First-principles data

Q: What does DFT-LDA give for CsCl-type AgMg (remark: without LO-TO splitting)?
A: The top zone-centre optical mode is 216 cm-1.

Q: What does DFT (PBEsol) give for InCuSSe (Pmm2) (-0.75% [100] uniaxial strain) (remark: without LO-TO splitting)?
A: The top zone-centre optical mode is 285 cm-1.

As measured, unstrained SiO2 (P3221) has a highest zone-centre phonon of 1157 cm⁻¹ (1.5 K, infrared reflectivity fit).
Task: estimate the DFT (PBE) result for quartz (silica) (P3121) (-1.5% biaxial strain parallel to (0001), zero out-of-plane strain) (remark: without LO-TO splitting).
Answer: top zone-centre optical mode 1124 cm-1

Task: estimate the rigid-ion Morse (force field) result for SnGe2SiO8 (C2) (remark: without LO-TO splitting).
Answer: top zone-centre optical mode 1061 cm-1

Q: What does r2SCAN+D3(BJ) give for Al4Se3S (P3m1) (remark: without LO-TO splitting)?
A: The top zone-centre optical mode is 475 cm-1.

Q: What does DFT (PBEsol) give for ordered Hg0.5Zn0.5Te (P3m1) (remark: without LO-TO splitting)?
A: The top zone-centre optical mode is 172 cm-1.

Task: estimate the MEAM (force field) result for Fe4CoNi (Amm2) (remark: without LO-TO splitting).
Answer: top zone-centre optical mode 301 cm-1

Task: estimate the DFT-LDA result for HgZnSSe (R3m) (-2.4% uniaxial strain along [0001]) (remark: without LO-TO splitting).
Answer: top zone-centre optical mode 310 cm-1